DFT results

compound	space group	system	functional	remark	calculated band-gap energy [eV]	expt.
AlLiSe2	I-42d	-	HSE06	-	3.94	AlLiSe2 (Pna21): band gap 3.6 eV (powder, optical band gap)
BaSn2Te3	P-3m1	-	vdW-DF-cx	-	0.70	-
GaAlIn2Se6	R3m	[11-20] axis strained by +1.5%, remaining dimensions unchanged	HSE06+D3(BJ)	-	1.34	-
MoV2Te6	P-1	-	PBEsol+DMFT	-	0.00	-
HgAsP	R3m	-	HSE06	doubtful	0.39	-
Ga4InAlCu2La2	Pmm2	-1.5% (100) biaxial strain	HSE06	-	0.00	-
Nb7C2N5	Immm	+1% (010) biaxial strain	r²SCAN	-	0.00	-
C6H5IN2	P-1	-	HISS	-	2.47	-
Ga2B2As3Sb	P3m1	+2% biaxial strain in the (10-10) plane, other dimensions held	LDA	-	0.00	-
Mg2PdFeN	P4/mmm	-	HSE06	-	0.00	-
CrLiKO4	I-4	-	HSE03	-	4.30	-
CeK3Sb2S8	P21/c	-	HSE06	-	2.72	-
SnZnPb2Te4	P2/m	-	PBEsol	-	0.00	-
ZrAg2Rb2Se4	C222	at 2 gigapascals	HSEsol	-	2.47	-
HMnOF	Cmc21	-	PBEsol	-	1.36	-
ZnIrFe2	Cmmm	two-up, one-down spin sequence	HSE06	-	0.00	-
Al3Ir7	C2/m	lattice parameters set to Pt7Al3 values	PBEsol	-	0.00	-
PbZnTe2	P4/mmm	-	PBEsol	-	0.00	-
LaMnSiN	P4/nmm	-3.6% uniaxial strain along [001]	LDA	-	0.00	-
MgSiO3 post-perovskite	Cmcm	-	DD-r2SCANH	-	8.91	MgSiO3 (enstatite, Pbca): band gap 8.8 eV (300 K, normal-incidence specular reflectance)
Cu5MgBaP2	P4/mmm	-	PBEsol	-	0.00	-
WSrBa2Se6	C2/m	-	GW (G₀W₀@r2SCAN)	doubtful	0.66	-
Sn3CuAgPd7	Imm2	lattice parameters set to Ni7AgCuSn3 values	PBEsol	-	0.00	-
TiHf2SiC4	P3m1	ordered P3m1 structure with 30% unlike-atom pairs	vdW-DF-cx	-	0.61	-
Zn4KAs3	P4/mmm	-	r2SCANh	-	0.87	-
Zr2Sn3SSe9	P3m1	-	HSE06+D3(BJ)	-	0.93	-
Pt6CoCr	P4mm	-2% (001) biaxial strain	r2SCAN+rVV10	-	0.00	-
PbSbNO2	P4/mmm	-	rSCAN	-	0.00	-
HRhS2	Pmn21	-	r2SCAN+rVV10	-	0.52	-
AgC4N3	Ima2	biaxially strained by +1.6% in the (010) plane, cell otherwise fixed	rev-vdW-DF2	-	3.41	-
LuBr3	P63/m	-	HSEsol	-	4.37	-
Cr	Im-3m	-0.5% (001) biaxial strain	PBEsol	-	0.00	unstrained Cr (Im-3m): band gap 0 eV (a metal, no gap)